Calculated properties

## monoclinic MgBe2Te3 (space group Cc)
WC results
calculated widest DOS gap near the Fermi level EF: 2.129 eV
calculated highest occupied to lowest unoccupied eigenvalue gap: 2.129 eV

## orthorhombic InGa3P3Sb (space group Pmm2), point defect Sn(Sb), site fraction 1/4
HSE06 results
calculated widest DOS gap near the Fermi level EF: 0.587 eV
calculated highest occupied to lowest unoccupied eigenvalue gap: 0.000 eV

## defect chalcopyrite CdAl2Se4
rev-vdW-DF2 results
calculated widest DOS gap near the Fermi level EF: 1.993 eV
calculated highest occupied to lowest unoccupied eigenvalue gap: 1.993 eV
lab value: band gap = 3.08 eV (13 K, optical energy gap)

## tetragonal Na2MnSiSe4 (space group P-4), point defect Mn(Na)^× (site 1 of 3), periodic cell with 32 atoms
PBEsol results
remark: doubtful: the moment doesn't fit the electron count, so bands are partly filled on this k-mesh
calculated widest DOS gap near the Fermi level EF: 0.647 eV
calculated highest occupied to lowest unoccupied eigenvalue gap: 0.000 eV

## w-BN (space group P63mc), point defect Sb(B), site fraction 1/24
HSE06 results
calculated widest DOS gap near the Fermi level EF: 3.761 eV
calculated highest occupied to lowest unoccupied eigenvalue gap: 1.990 eV
lab value: undoped BN (hexagonal, P63/mmc): band gap = 6.0 eV (direct)

## HfZr3S6Se2 (space group P1), neutral Li interstitial, 24-atom cell
r²SCAN+D3(BJ)-ATM results
calculated widest DOS gap near the Fermi level EF: 0.757 eV
calculated highest occupied to lowest unoccupied eigenvalue gap: 0.000 eV

## triclinic Ba2ZnSi2SO6 (space group P1), intermediate pair
HSE06 results
calculated widest DOS gap near the Fermi level EF: 4.777 eV
calculated highest occupied to lowest unoccupied eigenvalue gap: 4.777 eV
defect pairing energy (negative when pairing is favourable): -0.036 eV

## Mg3CdZn3O7 (space group Cm), neutral O interstitial, 28-atom cell
MS0 results
calculated widest DOS gap near the Fermi level EF: 1.786 eV
calculated highest occupied to lowest unoccupied eigenvalue gap: 1.786 eV

## triclinic Ga4Al4P7As (space group P1)
HSE06 results
calculated widest DOS gap near the Fermi level EF: 2.196 eV
calculated highest occupied to lowest unoccupied eigenvalue gap: 2.196 eV

## BaB2VO6 (space group R-3), Hg substituting for B, 1 in 8
HSE06 results
remark: doubtful
calculated widest DOS gap near the Fermi level EF: 1.972 eV

## monoclinic HfSe3 (space group P21/m), point defect Rh(Hf), site fraction 1/8
HSE06+D3(BJ) results
calculated widest DOS gap near the Fermi level EF: 0.361 eV
calculated highest occupied to lowest unoccupied eigenvalue gap: 0.000 eV
lab value: undoped HfSe3 (ZrSe3 type, P21/m): optical gap = 1.02 eV (diffuse reflectance spectroscopy)

## tetragonal InAsS4 (space group I-4), point defect Ga(In), site fraction 1/5
DD-RSH-CAM results
calculated widest DOS gap near the Fermi level EF: 3.498 eV
calculated highest occupied to lowest unoccupied eigenvalue gap: 3.498 eV